* Pd2Co3In3 in P-62m: r2SCAN meta-GGA magnetic moment 0.64 Bohr magnetons per atom
* YTaO4 in I-4m2, no. 119: DFT-LDA atomic volume 14.3 Å³ per atom [observed: YTaO4 (P2/c): volume 12.22 Å³/atom (diffraction)]
* Rb4KH5 in R-3m, -3% biaxial strain in the (0001) plane: BEEF-vdW atomic volume 26.4 Å³ per atom
* LaZn4 in I4/mmm, no. 139: HSE06 hybrid DFT density of states within about 0.2 eV of the Fermi energy 0.261 states/eV per atom
* Ta2NbVS8 in Pmm2: TM density of states within about 0.4 eV of the Fermi energy 0.515 states/eV per atom, spin polarization P close to the Fermi level -9.35 %, largest local spin magnetic moment μ_spin 1.156 μB
* TaP in Cmcm, no. 63: HSE06 hybrid DFT (remark: doubtful) lowest optical-branch frequency at the BZ center (negative for an imaginary mode) 50.04 cm-1
* Ti6RhTe2 in P-62m, no. 189: SCAN E_f -0.60 eV per atom
* KNaYScTe4 in P2/m: DFT (PBEsol) calculated bandgap 0.78 eV
* Ga3Al4P6As in R3m, no. 160: BEEF-vdW (remark: doubtful: it includes the strain energy of another functional's geometry) E_f -0.53 eV per atom
* cubic ZnTe, +1.5% shear strain between [001] and [110]: WC strain energy Es 0.620 meV per atom, shear stress τ 0.442 GPa
* CaInVF6 in P312, no. 149: r2SCAN meta-GGA calculated bandgap 1.05 eV
* fluorite-type SrCl2 in Fm-3m, -0.8% uniaxial strain along [110]: rev-vdW-DF2 lowest optical-branch frequency at the BZ center (negative for an imaginary mode) 140.6 cm-1
* K6Au2SeS3 in R3, no. 146: r2SCAN meta-GGA static k value 6.3
* RbNa2H3 in Immm, no. 71: PET-MAD-S 1.6 (machine-learned potential) E_f -0.24 eV per atom
* MgSbSe2I in C2/m, no. 12, +1.6% uniaxial strain along [100]: r2SCAN+rVV10 calculated bandgap 1.55 eV
* Ba2ZnIn in Fm-3m, no. 225: HSE06 hybrid DFT calculated bandgap 0.00 eV